DFT results

Calculations on Mo3SnS5Se3 (P3m1) (-2% uniaxial strain along [11-20]) with HSE06@PBE yield a calculated band gap of 0.70 eV.
With r2SCAN, we obtain for a sheet of HfZrSe2Te2 an ionization potential of 4.94 eV.
With r2SCAN, we obtain for Ge4N4OS (Cm) a hole mass (harmonic mean over directions) of 2.101 m_e.
With r2SCAN, we obtain for Ag4SeTe (Pc) (at 0.5 GPa) a lattice constant a of 7.808 Å, a lattice constant b of 4.428 Å, a lattice constant c of 8.939 Å, a density of 8.168 g/cm³, a mean distance to the nearest neighbour of 2.759 Å and a shortest distance from Te to its first shell of neighbours of 2.770 Å.
With PBE, we obtain for Heusler Ni2MnIn a formation energy of -0.10 eV/atom. Experimentally, Ni2MnIn (Fm-3m) has a formation enthalpy of -98 kJ/mol (give or take 0.021, by direct reaction calorimetry).
With HSE06@PBE, we obtain for TaNbO5 (Pmm2) (+2.4% shear strain between [100] and [010]) a calculated smallest direct gap of 4.562 eV.
Calculations on calcite-type GaBO3 (-1.5% uniaxial strain along [1-100], other dimensions held) with HSE06@PBE yield a calculated smallest direct gap of 6.237 eV.
Calculations on W2SeO9 (P4/mmm) with PET-MAD-S 1.6 (machine-learned potential) yield a volume of 13.0 Å³/atom.
With PBEsol, we obtain for a sheet of PbTe a mean distance to the nearest neighbour of 2.987 Å, a height between the outermost atoms of 3.150 Å, a lattice constant a of 4.418 Å, a lattice constant b of 11.94 Å and a mean distance from the Pb site to its 5 nearest neighbours of 3.214 Å.
With PBEsol, we obtain for Fe2PBi (P-6m2) (at 2.5 GPa) a magnetic moment of 0.49 μB/atom.
Calculations on SrMg2N2 (P4mm) (-1.5% uniaxial strain along [100]) with AM05 yield a volume of 16.3 Å³/atom.
With PBE, we obtain for Ti2NbN3 (P-3m1) (-1% biaxial strain in the (0001) plane) a strain normal to the (0001) plane of 0.893 %.